DFT results

With PET-OMat-S (machine-learned potential), we obtain for Cd1 Se5 Sn4 in No. 139 an elastic stiffness c44 of 7.69 GPa, a Poisson's ratio νH in the Hill approximation of 0.310, a longitudinal acoustic velocity (polycrystalline average) of 3.399 km/s, a shear sound speed (polycrystalline) of 1.784 km/s and an elastic Debye temperature θD of 197.7 K.

Experiment gives Cu2O (Pn-3m) a volume of 12.97 Å³/atom (diffraction). With WC, we obtain for Cu2O in Fd-3m a volume per atom of 24.2 Å³ per atom.

Calculations on Co4 Ir3 in No. 160 with LDA yield a density of electronic states g(E) within roughly 0.2 eV on either side of the Fermi level of 1.272 states/eV per atom, a DOS spin polarization near EF of -22.98 % and a maximum site-projected spin moment of 1.632 μ_B.

Calculations on Hg5 S2 Te4 Zn1 in No. 156 (ε = +2% along [1-100], all other strain components zero) with r²SCAN yield a mean nearest-neighbour distance of 2.661 Å, a distance from mercury to the closest atom in its first coordination shell of 2.553 Å and a longest Hg bond length in the first coordination shell of 2.843 Å.

Calculations on Cd3 Hg1 S4 in No. 160 with Stillinger-Weber (force field) yield a B0 of 63 GPa.

With GGA-PBEsol, we obtain for Cd4 Ga6 O12 S1 in No. 217 a hole conductivity effective mass (directional harmonic mean) of 0.756 m0 and a median energy of optical transitions of 7.508 eV.

Calculations on Fe1 Ga1 Mn1 W1 in No. 93 (10 GPa) with r²SCAN-L yield a density of electronic states g(E) within roughly 0.4 eV on either side of the Fermi level of 0.477 states/eV per atom.

Calculations on Co2 Ge1 Mg2 in No. 127 with r²SCAN (remark: doubtful) yield a volume per atom of 14.7 Å³ per atom.

Calculations on Fe4Rh5Zn in P4/mmm with MACE-MPA-0 (machine-learned potential) (remark: without LO-TO splitting) yield a maximum zone-center phonon frequency (no LO-TO splitting) of 236 1/cm.

With r²SCAN+rVV10, we obtain for NbMoTe4 in Amm2 a density of electronic states g(E) within roughly 0.2 eV on either side of the Fermi level of 0.540 states/eV per atom.

Calculations on Ge1 Hf3 Si2 Zr3 in No. 189 with LAK yield a density of electronic states g(E) within roughly 0.2 eV on either side of the Fermi level of 0.439 states/eV per atom.

With TM, we obtain for S2 Se2 Ta1 Ti1 in No. 12 a density of electronic states g(E) within roughly 0.2 eV on either side of the Fermi level of 0.429 states/eV per atom.

With r²SCAN, we obtain for Cd5 Hg2 S1 Te6 in No. 8 ((001)-plane biaxial strain: +2.4%, cell clamped out of plane) a mean in-plane normal stress in the tension-positive convention of 2.033 GPa.

With OFR2, we obtain for Pd2 Ru1 Si4 W2 in No. 156 a formation energy from the elements of 0.02 eV atom⁻¹.

With optB88-vdW, we obtain for Nb1 Se6 Sn2 in No. 12 (2 GPa) a density of electronic states g(E) within roughly 0.2 eV on either side of the Fermi level of 0.259 states/eV per atom.

With r²SCAN, we obtain for C1 Si8 Sn1 in No. 160 (9 GPa) a volume per atom of 17.8 Å³ per atom.